Crystal & Symmetry & Case & Theory & Result & expt. \\
\hline
Ti$_3$Pt$_2$Si$_3$ & Cmcm & tantalum-for-titanium substitution (15-fold site), 1 in 18 & PBEsol & density of states within about 0.4 eV of the Fermi level 0.567 states/eV per atom & - \\
ullmannite-type IrBiSe (001) surface & - & 12.6 Å film & HSE06 & theoretical band gap 0.71 eV & - \\
wurtzite cadmium(II) oxide (10$\bar{1}$0) surface & - & 12.6 Å film & HSE06 & ionization energy 6.14 eV & - \\
Ga2Al2P3As & P3m1 & (11-20) surface, 3.9 Å film & r2SCAN & ionization energy 6.03 eV & - \\
HfZrS$_4$ & - & neutral zirconium vacancy in a sheet, 24-atom cell & HSE06 & ionization energy 7.02 eV & - \\
Ga2Te5 & I4/m & Mn substituting for Te (4-fold site), 1 in 20 & r2SCAN+rVV10 & theoretical widest gap near the Fermi level 0.692 eV; theoretical gap between filled and empty levels 0.692 eV & Ga2Te5 (I4/m): smallest direct gap 1.36 eV (film, optical absorption corrected for scattering) \\
OsTlOCl$_4$ & - & nitrogen-for-oxygen substitution in a sheet, 1 in 4 & r2SCAN & lattice constant a 3.705 Å; lattice constant b 7.359 Å; height between the outermost atoms 3.286 Å; mean distance from the doped site to its 2 nearest neighbours 1.771 Å; change in area per atom 0.797 % & - \\
WIr$_2$Ga (110) surface & P4/mmm & 6.0 Å film & r2SCAN+SOC & density of states within about 0.2 eV of the Fermi level 0.706 states/eV per atom & - \\